With PBE, we obtain for the (100) surface of CSi2 (Imm2) (4.8 Å film) a density of states N(E) averaged over approximately E_F ± 0.2 eV of 0.527 states/eV per atom.
With PBE, we obtain for the (11-20) surface of Ga3As2Sb (P3m1) (6.3 Å film) an ionisation energy of 4.89 eV.
With PBEsol, we obtain for Ti₃Ag (Pm3̄m, cubic) a lattice constant a of 4.037 angstrom, a D_calc of 6.348 g/cm^3, a mean nearest-neighbor separation of 2.854 angstrom and a shortest interatomic distance d_min of 2.854 angstrom.
Calculations on CuTeBr (Fddd, orthorhombic) with PBE+D3(BJ) yield a direction-averaged hole mass m_h (harmonic mean) of 1.285 mₑ.
With PET-OMat-S+D3(BJ) (machine-learned potential), we obtain for a sheet of Li3AlGa2S6 (C2) (3 layers) a cleavage energy E_cl of 0.37 J/m².
With PBEsol, we obtain for V_Y× in YScInN₃ (P3m1, trigonal) (24 atoms per supercell) (remark: doubtful) a net spin magnetic moment per cell of 0.190 Bohr magnetons and a highest spin moment of any atom of 0.046 Bohr magnetons.
With LDA, we obtain for AlGaAs₂ (P3m1, trigonal) an average volume per atom of 22.3 Å3/atom.
Calculations on Ni₂Cu₅(100) (C2/m, monoclinic) (film thickness 4.1 Å) with PBE (remark: doubtful: it includes the strain energy of another functional's geometry) yield a surface energy γ of 1.68 J/m².
With PBE, we obtain for B1 ScN a lattice constant a of 4.518 angstrom, a D_calc of 4.246 g/cm^3, a mean nearest-neighbor separation of 2.259 angstrom and a shortest interatomic distance d_min of 2.259 angstrom. In the lab, it shows a = 4.498 Å (powder X-ray diffraction) and a density of 4.21 g/cm³ (B1).
With WC, we obtain for Nb_Zr (site 1 of 3) in ZrSiC₂ (P3m1, trigonal) (8.33% Nb-doped) (remark: doubtful) a net spin magnetic moment per cell of 0.208 Bohr magnetons and a highest spin moment of any atom of 0.035 Bohr magnetons.
Calculations on CaZn₅ (P6/mmm, hexagonal) with vdW-DF-cx (remark: doubtful) yield a density of states N(E) averaged over approximately E_F ± 0.4 eV of 0.324 states/eV per atom.
With PBE, we obtain for Ta₂VC₃(110) (I4/mmm, tetragonal) (film thickness 4.4 Å) a work function of 3.47 eV.
With PBEsol, we obtain for Be3ZnO4 (Amm2) an average volume per atom of 8.4 Å3/atom.
Calculations on V_Au× in α-TiAu (32 atoms per supercell) with PBE yield a density of states N(E) averaged over approximately E_F ± 0.4 eV of 0.669 states/eV per atom.
Calculations on TaWTe₄ (P6̄m2, hexagonal) ((0001) biaxial strain, ε_∥ = -3%) with rev-vdW-DF2 yield a lattice constant a of 3.496 angstrom and a cell parameter along the c axis of 14.21 angstrom.
Calculations on Cd₃S₂Se(112̄0) (P3m1, trigonal) (film thickness 6.4 Å) with HSE06@PBE yield a calculated E_g (direct) of 2.458 eV.
Calculations on 3C-GaP(110) (film thickness 3.8 Å) with PET-OMat-S (machine-learned potential) yield a surface energy γ of 0.58 J/m². Measurements on the (110) surface of GaP (F-43m) find a surface energy of 1.9 J/m² (zinc-blende, (110) face).
Calculations on a sheet of HfSnS2Se2 (Pm) (1 layer) with optB86b-vdW (remark: doubtful) yield a work function of 5.96 eV.
With LDA, we obtain for Nb substituting for Sn in SnSiGe2 (P3m1) (under +2% of biaxial strain in the (0001) plane, 1 in 9) a lattice constant a of 4.146 angstrom, a cell parameter along the c axis of 6.707 angstrom, a ⟨d_NN⟩ (dopant site, 4-fold coordination) of 2.497 angstrom and a relative variation of the volume per atom of 0.124 %.
Calculations on a neutral Ta vacancy (site 4 of 4) in Ta5NbN6 (Cm) (24-atom cell, from the pure elements) with LDA (remark: doubtful: it includes the strain energy of another functional's geometry) yield a ΔE_f of 5.04 eV.
Calculations on a neutral Pb vacancy in Au2Pb (Fd-3m) (24-atom cell, Pb-rich) with optB86b-vdW (remark: doubtful) yield a ΔE_f of 1.08 eV.
With PBE, we obtain for the (11-20) surface of Ag2CuIn (P3m1) (4.5 Å film) (remark: doubtful: it includes the strain energy of another functional's geometry) a surface energy γ of 0.62 J/m².
Calculations on S substituting for N (site 2 of 2) in B3N2P (P3m1) (1 in 8) with MACE-MPA-0 (machine-learned potential) yield a ΔE_sub of 1.85 eV.
With PBE, we obtain for zincblende InBi(110) (film thickness 9.5 Å) an electron affinity of 3.83 eV.
Calculations on chalcopyrite ZnGeP₂(110) (I4̄2d, tetragonal) (film thickness 5.8 Å) with HSE06@PBE yield a calculated E_g (direct) of 0.993 eV. In experiments on bulk ZnGeP2 (chalcopyrite, I-42d), the smallest direct gap is 2.34 eV (298 K, at Gamma).
Calculations on FeNiB2 (Pmn21) with PBEsol yield a lattice constant a of 3.071 angstrom, a unit-cell parameter b of 5.096 angstrom, a cell parameter along the c axis of 3.931 angstrom, a D_calc of 7.351 g/cm^3, a mean nearest-neighbor separation of 1.959 angstrom and a shortest interatomic distance d_min of 1.852 angstrom.
With PBEsol, we obtain for N_C in Ba₂Ag₂CS (P6̄m2, hexagonal) (site fraction 1/4) (remark: doubtful) a density of states N(E) averaged over approximately E_F ± 0.4 eV of 0.244 states/eV per atom.
Calculations on ScIn₂AlN₄(010) (Cm, monoclinic) (film thickness 3.4 Å) with PBE yield an ionisation energy of 4.74 eV.
With HSE06@PBE, we obtain for HfZrO₄ (P2₁/m, monoclinic) a calculated electronic band gap of 6.28 eV.
Calculations on TaNbO₅(010) (P2₁/m, monoclinic) (film thickness 3.8 Å) with HSE06@PBE yield a calculated electronic band gap of 4.67 eV.
Calculations on a sheet of SnCuS2 (P4mm) (2 layers) with rSCAN (remark: doubtful: the k-mesh, or the interpolation on it, may be too coarse) yield a density of states N(E) averaged over approximately E_F ± 0.2 eV of 0.383 states/eV per atom.
With PBEsol, we obtain for Ag₂GaSn(112̄0) (P6̄m2, hexagonal) (film thickness 4.8 Å) a density of states N(E) averaged over approximately E_F ± 0.2 eV of 0.439 states/eV per atom.